Simulation summary

crystal, symmetry, case, method, result, expt.
akimotoite (MgSiO3), -, -, DD-RSH-CAM, calculated direct band gap 10.50 eV, "MgSiO3 (enstatite, Pbca): band gap 8.8 eV (300 K, normal-incidence specular reflectance)"
Zn3Cd2Se3Te2, R3m, biaxially strained by +1% in the (11-20) plane, r²SCAN, calculated direct band gap 0.390 eV, -
HgAgNaGeSSe3, P1, biaxially strained by +2% in the (010) plane, HSE, calculated direct band gap 1.251 eV; ΔE vs. the undeformed cell 2.700 meV atom⁻¹; mean in-plane normal stress in the tension-positive convention 0.806 GPa, -
GaInMg4Sb2N8, Pm, -, mBEEF, calculated direct band gap 1.699 eV, -
ZnCdTe2, I-42d, -, DD-r²SCANH, calculated direct band gap 1.951 eV, -
AlGaSb2, Pmm2, -, DD-PBE0, calculated direct band gap 0.873 eV, -
In3GaAl2As6, P-4m2, -, evGW@r²SCAN, calculated direct band gap 1.325 eV, -
Al2In3P5, I-4m2, "biaxially strained by +2% in the (001) plane, cell otherwise fixed", rev-vdW-DF2, calculated direct band gap 1.024 eV, "Al2In3P5 (alloy, P63mc): band gap 2.23 eV (nanostructure, 300 K, photoluminescence)"
Hf2CN4, P-3m1, -, DD-PBE0, calculated direct band gap 3.833 eV, -
InAl2P3, Imm2, -, PBE0, calculated direct band gap 3.086 eV, -
ZnBeSeTe, Pmm2, "ε_[001] = +1%, uniaxial", HSE, calculated direct band gap 2.318 eV, -
K2NaBi, F-43m, -, HSE, calculated direct band gap 0.581 eV, -
TaAgCl6, R-3, biaxially strained by +1.5% in the (0001) plane, rSCAN, calculated direct band gap 2.268 eV, -
TlNaCs2F6, Fm-3m, -, GW (G0W0@PBE), calculated direct band gap 6.585 eV, -
Zn3MgO4, P-4m2, -, MS2, calculated direct band gap 1.211 eV, "Mg0.25Zn0.75O (alloy, wurtzite, P63mc): band gap 3.8 eV (film, 300 K, optical absorption)"
beta-Ga2O3, C2/m, -, vdW-DF2, calculated direct band gap 1.518 eV, "smallest direct gap 4.9 eV (β, ARPES)"
Al2NP, Cm, "ε_[100] = -3%, uniaxial", sX-LDA, calculated direct band gap 0.599 eV, -
K2NiF4-type MgRb2F4, I4/mmm, "ε_[100] = +3%, uniaxial", r²SCAN+D3(BJ), calculated direct band gap 7.498 eV, -
RbK3Cl4, Cmmm, -, HSE, calculated direct band gap 6.325 eV, -
chalcopyrite GaAgS2, -, "+1.5% strain along the [001] axis, no transverse cell relaxation", HSE, "calculated direct band gap 2.182 eV; ΔE vs. the undeformed cell 1.187 meV atom⁻¹; uniaxial stress (+ tensile, − compressive) 1.159 GPa", "unstrained GaAgS2 (chalcopyrite, I-42d): band gap 2.7 eV (298 K)"
GaPOS3, P1, "ε_[001] = +2.4%, uniaxial", DD-r²SCANH, calculated direct band gap 5.076 eV, -
AgSrPO4, I-4, with the lattice vectors of CaAgPO4, AM05, calculated direct band gap 2.858 eV, -
SnGeTiO6, P312, -, HSE, calculated direct band gap 4.279 eV, -
TiSi3O8, P-4, with the lattice vectors of GeSi3O8, AM05, calculated direct band gap 4.527 eV, -
MgGeN2, R-3m, -, HSE, calculated direct band gap 4.254 eV, "MgGeN2 (Pna21): band gap 4.28 eV (film, optical transmittance)"
AlGaIn2P4, Cm, biaxially strained by -2.4% in the (100) plane, evGW0@PBEsol, calculated direct band gap 1.953 eV, -
Sn3GeS4, Pm, -, DFT-LDA, calculated direct band gap 1.184 eV, "Ge0.25Sn0.75S (Pnma): smallest direct gap 1.31 eV (nanostructure, diffuse reflectance)"
Ga2AgS3I, Cm, -, HSE, calculated direct band gap 2.146 eV, -
beta-cristobalite SiO2, I-42d, biaxially strained by +0.8% in the (001) plane, HSE, calculated direct band gap 7.539 eV; ΔE vs. the undeformed cell 0.086 meV atom⁻¹; mean in-plane normal stress in the tension-positive convention 0.479 GPa, "unstrained SiO2 (P42/mnm): optical gap 8.75 eV (single crystal, 290 K, optical absorption threshold)"
Pb3SrO4, I4mm, -, DD-RSH-CAM, calculated direct band gap 3.823 eV, -
HfRb2I6, R-3, -, evGW0@r²SCAN, calculated direct band gap 4.402 eV, -
NbAg3Se2Te2, Cmm2, -, rSCAN, calculated direct band gap 1.673 eV, -